* Al3Ga3In2N8 [Pm, monoclinic]: PET-OMAD-S (machine-learned potential) lowest Γ-point phonon frequency excluding acoustic modes (imaginary reported as negative) 78.60 cm^-1
* GeSi3C3Sn [Cm], +1.5% biaxial strain in the (001) plane: DFT (PBEsol) electronic density of states near the Fermi level (within about 0.2 eV) 0.120 states/eV per atom, E_strained − E_unstrained 5.163 meV/atom, average in-plane stress (tensile positive) 3.776 GPa
* ZnCdS2 [Pmn21, orthorhombic]: DFT (PBE) (remark: without LO-TO splitting) highest optical phonon frequency at Γ 306 cm^-1
* rock-salt LiCl [Fm-3m]: DFT-LDA G_VRH 28.82 GPa, Young's modulus (Voigt–Reuss–Hill average) 69.45 GPa, single-crystal elastic constant C11 81.14 GPa, single-crystal elastic constant C12 18.25 GPa, single-crystal elastic constant C44 27.19 GPa [experiment: shear modulus = 20.04 GPa (rock salt, 300 K, Hill average of measured single-crystal constants, ultrasonic pulse), Young's modulus = 47.97 GPa (NaCl structure, polycrystal, 298 K, Voigt-Reuss-Hill average of single-crystal constants, from single-crystal elastic constants), C11 = 49.4 GPa (rock-salt, single crystal, 298 K), C12 = 23.1 GPa (single crystal, 295 K), C44 = 24.9 GPa (300 K)]
* GeSi5N8 [Pm, monoclinic], biaxial ε_∥ = -3%, (001) plane: DFT (PBE) (remark: doubtful) electron effective mass 0.80 m_e
* WMoSi4 [Cmme], +2% biaxial strain in the (010) plane: optB88-vdW electronic density of states near the Fermi level (within about 0.4 eV) 0.131 states/eV per atom, E_strained − E_unstrained 15.12 meV/atom, average in-plane stress (tensile positive) 8.492 GPa
* ZnMnS2 [Cm, monoclinic]: DFT (PBEsol) enthalpy of formation -0.6 eV per atom
* M'-TaYO4: RPBE electron effective mass 1.76 m_e